DFT results

Compound  Symmetry  Case  experiment  Functional  Remark  Result
Zr3Te  Pm-3m  -  -  HSE06  doubtful  mean Fermi velocity ⟨vF⟩ 3.908 10⁵ m/s
Cd₃Sc₃As₃SeS₂  #8  -  -  HSE06  -  a-axis length 7.412 Å; unit-cell edge length b 12.85 Å; cell parameter along the c axis 7.369 Å; mass density 4.219 g/cm³; average nearest-neighbor distance 2.564 Å; cell angle beta (conventional cell) 109.6 °
stannite CCdTS  -  +1.2% uniaxial strain along [001]  -  PBE0  -  average volume per atom 21.5 Å3/atom
V₂W₃C₅  #38  -  -  MACE-MPA-0 (machine-learned potential)  -  average volume per atom 9.9 Å3/atom
Ge₅Si₂C  #156  -1.5% uniaxial strain along [11-20]  -  PBEsol  -  wavenumber of the lowest-lying optical phonon at the Brillouin zone centre (negative if imaginary) 57.12 cm-1
VSiO₂  #166  -  -  LDA+U  -  density of states within about 0.2 eV of the Fermi energy 0.609 states/eV per atom; mean Fermi velocity ⟨vF⟩ 3.862 10⁵ m/s
CdSiN₂  #122  +1.2% biaxial strain in the (001) plane  -  r²SCAN  -  a-axis length 4.859 Å; cell parameter along the c axis 8.029 Å; mass density 5.905 g/cm³; average nearest-neighbor distance 1.886 Å; shortest bond length from Cd to its first coordination sphere 2.295 Å; maximum distance from Cd to its first-shell neighbors 2.295 Å
silver(I) chloride (AgCl)  #136  -  AgCl (cerargyrite, Fm-3m): density = 5.5 g/cm³ (specific gravity, rounded)  PBEsol  -  a-axis length 7.057 Å; cell parameter along the c axis 4.280 Å; mass density 4.467 g/cm³; average nearest-neighbor distance 2.506 Å; average distance between Cl and its 4 nearest neighbours 2.556 Å
GaAlB₂P₄  #38  -  -  HISS+SOC  -  computed band-gap energy 1.71 eV
BaIn₂Ga₂  #139  +2.4% biaxial strain in the (110) plane  -  HSE06  -  computed band-gap energy 0.00 eV
IrB₄  #166  on the lattice of NiB4  -  r²SCAN  -  density of states within about 0.2 eV of the Fermi energy 0.297 states/eV per atom; polarization-averaged intraband plasma energy 5.069 eV; basal-plane Drude plasma energy ħω_p 4.808 eV; intraband plasma frequency ωp (E ∥ c) 5.555 eV; orientation-averaged ρλ product 10.78 10⁻¹⁶ Ω m²; ρλ perpendicular to the c-axis 11.64 10⁻¹⁶ Ω m²
Fe₂CoPtNi₂  #99  -  -  r2SCAN+rVV10  -  average volume per atom 11.9 Å3/atom
Ga₃AlP₃N  #25  -  -  HSEsol  without LO-TO splitting  highest phonon wavenumber at q = 0 (without LO–TO splitting) 558 cm-1
Li₂BaSrP₂  #164  -  -  HSE06  -  computed band-gap energy 1.71 eV
RbNaMg2As2  P4mm  -  -  LDA  -  average volume per atom 25.0 Å3/atom
ScGa₅N₆  #8  -  -  r2SCAN+D3(BJ)-ATM  -  relative permittivity εr (electronic contribution, averaged over directions) 5.735; polarization-averaged long-wavelength refractive index 2.395
Sn2Si3C3  Pm  -  -  r²SCAN  -  wavenumber of the lowest-lying optical phonon at the Brillouin zone centre (negative if imaginary) 81.64 cm-1
ZrTiSnS6  P3m1  -  -  rVV10  -  average volume per atom 22.1 Å3/atom
AcCuOTe  P4/nmm  +2% biaxial strain in the (001) plane  -  PBEsol  doubtful  static εr 19.5
L12 TiAl3  Pm-3m  -  TiAl3 (tI8, I4/mmm): shear modulus = 93 GPa (polycrystal, average of single-crystal constants); TiAl3 (I4/mmm): Young's modulus = 215 GPa  r²SCAN  -  density of states within about 0.2 eV of the Fermi energy 0.557 states/eV per atom; mean Fermi velocity ⟨vF⟩ 5.288 10⁵ m/s; Hill shear modulus 79.08 GPa; Hill-averaged Young's modulus 193.5 GPa; C11 206.6 GPa; C12 71.64 GPa
BaCa₂O₃  #71  -  -  LDA  -  average volume per atom 16.0 Å3/atom
dinickel silicide (Ni₂Si)  #189  -  -  r²SCAN  -  wavenumber of the lowest-lying optical phonon at the Brillouin zone centre (negative if imaginary) 151.3 cm-1
Na₂AuH₅  #107  -  -  PBEsol  -  Debye temperature from elastic wave velocities 248.8 K
ordered Hg₀.₅Cd₀.₅S  #8  -  -  HSE06  -  average volume per atom 25.7 Å3/atom
Pd2AuZn3  P4/mmm  +1% biaxial strain in the (001) plane  -  revTPSS  -  density of states within about 0.2 eV of the Fermi energy 0.318 states/eV per atom
cubic cadmium sulphide  #216  +0.8% uniaxial strain along [111]  unstrained CdS (F-43m): volume = 24.81 Å³/atom (diffraction)  PET-OMat-S (machine-learned potential)  -  average volume per atom 26.2 Å3/atom
orthorhombic cadmium orthostannate  -  +3.6% shear strain between [001] and [010]  -  PBEsol  without LO-TO splitting  highest phonon wavenumber at q = 0 (without LO–TO splitting) 588 cm-1
Cu₄Hg₂SiGeS₈  #6  -  -  vdW-DF3-opt2  doubtful: it includes the strain energy of another functional's geometry  formation energy -0.43 eV atom⁻¹
arsenic dioxide (AsO₂)  #229  -  -  rev-vdW-DF2  without LO-TO splitting  highest phonon wavenumber at q = 0 (without LO–TO splitting) 572 cm-1
EuInAlGe₂  #156  -  -  HSE06  without LO-TO splitting  highest phonon wavenumber at q = 0 (without LO–TO splitting) 268 cm-1
RbF₂  #139  +2% uniaxial strain along [100]  -  HSE06  -  density of states within about 0.2 eV of the Fermi energy 1.254 states/eV per atom; mean Fermi velocity ⟨vF⟩ 1.404 10⁵ m/s
Ba2BiTaO6  C2/m  -  -  r²SCAN  without LO-TO splitting  highest phonon wavenumber at q = 0 (without LO–TO splitting) 774 cm-1